Crystal; Space group; System; experiment; Method; Remark; Volume [Å3/atom]
N; R-3c; at 1 GPa; -; optPBE-vdW; doubtful: the pseudopotential, basis or grid may have caused an error; 17.7
Ba2 F2 O2 Pt1; I4/mmm, no. 139; -; -; DFT-r2SCAN; -; 17.4
Co1 Fe2 Pt1; I4/mmm, no. 139; -; -; vdW-DF2; -; 13.7
La4Ir3Zn; Pmm2; +1.5% uniaxial strain along [100]; -; DFT-PBEsol; -; 23.8
O6 Pb1 Sr2 Zr1; C2/m, no. 12; -; -; DFT-r2SCAN; -; 14.3
Mn2AlIn; P4/mmm; -; -; DFT-HSE06; -; 18.2
Co3 Fe1 Mn4; P4/mmm, no. 123; -; -; MEAM (force field); -; 11.5
ordered Fe3Sn0.5Si0.5; P4/mmm, no. 123; uniaxial [110] strain of +3.6%; -; MACE-MPA-0 (machine-learned potential); -; 12.5
B19 TiPd; Pmma; -0.5% uniaxial strain along [001]; unstrained TiPd (Pm-3m): volume = 16.08 Å³/atom (diffraction); SOGGA; -; 14.9
Cd1 N1 Rh1 Sr2; P4/mmm, no. 123; -; -; DFT-PBEsol; -; 22.1
Sb2 Ta1 Ti5; P-4m2, no. 115; uniaxial [001] strain of +2%; -; MACE-MPA-0 (machine-learned potential); -; 17.8
Fe1 Ga3 La1; I4mm, no. 107; -; -; DFT-r2SCAN; -; 19.5